Simulation summary

TASK gives tetragonal ordered Cd0.6Zn0.4Te (I-4m2) a mh* (harmonic average over directions) of 0.280 m₀.

SCAN+rVV10 gives orthorhombic Mo3 S8 Ta1 (Imm2) (at 3 GPa) a calculated bandgap of 0.00 eV.

PBEsol gives NbFe2Co8 (C2/m) a net magnetic moment μ of 1.28 μ_B/atom.

MACE-MPA-0 (machine-learned potential) gives cubic Cd1 Cu4 Sc1 (F-43m) (remark: without LO-TO splitting) an ω_max(Γ) of 267 cm⁻¹.

PBEsol predicts that low-temperature orthorhombic La2NiO4 (at 2.5 GPa) has a net magnetic moment μ of 0.08 μ_B/atom.

PET-OMAD-S (machine-learned potential) predicts that tetragonal Mo1 Rh8 (I4/mmm) has a cell volume per atom of 13.6 Å³/atom.

PET-OMat-S (machine-learned potential) gives rhombohedral ordered InP0.2Sb0.8 (R3m) (remark: without LO-TO splitting) an ω_max(Γ) of 280 cm⁻¹.

EAM (force field) predicts that tetragonal Ag5 Zr1 (P4/mmm) has a cell volume per atom of 18.2 Å³/atom.

HSE12s predicts that monoclinic Al1 Co1 Ni1 Si2 (Cm) (remark: doubtful: it includes the strain energy of another functional's geometry) has a total-energy difference E − E(ordered P2/c) of 7.526 meV atom⁻¹.

PET-OMAD-S (machine-learned potential) gives trigonal Ge1 Pb11 (P31m) an elastic modulus C44 of 8.21 GPa, a Poisson's ratio (Voigt–Reuss–Hill average) of 0.352, an isotropic aggregate VP of 2.305 km/s, a transverse wave speed cT in a polycrystalline solid of 1.101 km/s and a Debye temperature ΘD from the average sound velocity of 108.1 K.

vdW-DF2 predicts that monoclinic Al4 As1 In2 P1 Sb4 (Cm) (+2.25% shear, axes [001] and [010]) has a calculated bandgap of 0.00 eV.

r²SCAN+SOC gives monoclinic Bi1 Ge1 Sc1 Se2 Y3 (Pm) a near-Fermi-level density of states (DOS, window half-width ≈ 0.2 eV) of 0.277 states/eV per atom.

HSE06 predicts that HgCd4Se5 (I-4) has a calculated bandgap of 1.20 eV.

SevenNet-0 (machine-learned potential) gives hexagonal N1 Zr3 (P6_322) (keeping the Zr3O lattice) an elastic modulus C44 of 43.87 GPa, a Poisson's ratio (Voigt–Reuss–Hill average) of 0.366, an isotropic aggregate VP of 5.477 km/s, a transverse wave speed cT in a polycrystalline solid of 2.517 km/s and a Debye temperature ΘD from the average sound velocity of 320.6 K.

SevenNet-l3i5+D3(BJ) (machine-learned potential) predicts that AgCdInSe3 (Cm) (Cm order with 57% unlike pairs) has a G_VRH of 11.10 GPa, a Young's modulus E in the Hill approximation of 30.97 GPa, a highest phonon frequency at q = 0 for the cell used in the calculation of 215.6 cm⁻¹, a ΔE relative to the Cm ordered structure (71% unlike pairs) of 1.462 meV atom⁻¹, a Poisson's ratio (Voigt–Reuss–Hill average) of 0.395 and an isotropic aggregate VP of 3.369 km/s.

PBEsol gives monoclinic Ga4 Ge1 Sb2 Te1 (Cm) a total-energy difference E − E(ordered I-42m) of 26.13 meV atom⁻¹.

PET-OMat-S (machine-learned potential) predicts that tetragonal Cr1 Cu2 Fe5 (I4/mmm) has a cell volume per atom of 11.7 Å³/atom.

PET-OMat-S (machine-learned potential) gives MoCoNi2Si5 (Imm2) (+2% biaxial strain in the (100) plane) a cell volume per atom of 13.9 Å³/atom.

PBEsol predicts that hexagonal Eu1 Pd5 (P6/mmm) (+1% biaxial (0001) strain at constant perpendicular cell length) has a ⟨dNN⟩ of 2.741 Å, a shortest center-to-vertex distance in the Pd coordination polyhedron of 2.670 Å and a maximum first-shell bond length around palladium of 2.678 Å.

PBEsol gives SrLaZnNbO6 (P1) a cell volume per atom of 12.6 Å³/atom.

PBEsol predicts that Au3PS4 (P-43m) has a bulk modulus B of 83 GPa.

N12-SX gives CaBi2S4 (R-3m) a calculated smallest direct gap of 2.033 eV.

rev-vdW-DF2 predicts that C2I4O2Pt2 (C2/c) (+0.8% biaxial strain in the (010) plane) (remark: doubtful) has an electron effective mass m* of 2.22 m₀.

revTPSS predicts that GeSb2Te4 (R-3m) (+4.5% biaxial strain in the (0001) plane) has a calculated bandgap of 0.00 eV.

PBEsol predicts that monoclinic Ba2 Fe2 N3 Na1 (C2/c) has a cell volume per atom of 17.2 Å³/atom.

LDA gives hexagonal S1 Se1 W1 (P-6m2) (+1% biaxial (0001) strain at constant perpendicular cell length) an electron effective mass m* of 0.41 m₀.

r2SCAN gives cubic LaTiO3 a cell volume per atom of 12.2 Å³/atom. In experiments on it, the volume is 12.05 Å³/atom (diffraction).

TASK predicts that monoclinic Al1 Hf1 La1 O5 (C2/c) has an E_onset (α = 10 μm⁻¹) of 6.426 eV, a power reflection coefficient at 589 nm of 9.010 %, a refractive index n (λ = 589 nm) of 1.858, a 589 nm extinction coefficient of 0.000, a refractive index n (λ = 193 nm) of 2.394 and a 193 nm extinction coefficient of 0.145.

PBEsol+U predicts that YLiO2 (P63/mmc) has a cell volume per atom of 15.0 Å³/atom. Measurements on YLiO2 (P21/c) find a volume of 12.87 Å³/atom (diffraction).

HSE06 gives rhombohedral H6 Ir1 La1 (R-3m) a calculated bandgap of 3.49 eV.

PET-MAD-S 1.6 (machine-learned potential) gives rhombohedral Mg1 Pb4 S5 (R-3m) an elastic modulus C44 of 41.20 GPa, a Poisson's ratio (Voigt–Reuss–Hill average) of 0.299, an isotropic aggregate VP of 3.768 km/s, a transverse wave speed cT in a polycrystalline solid of 2.016 km/s and a Debye temperature ΘD from the average sound velocity of 229.6 K.

HISS gives rhombohedral Co1 Mg1 Ni3 O8 (R-3m) (remark: doubtful: the cell's symmetry or starting geometry may have kept it from a lower structure) a near-Fermi-level density of states (DOS, window half-width ≈ 0.4 eV) of 0.344 states/eV per atom.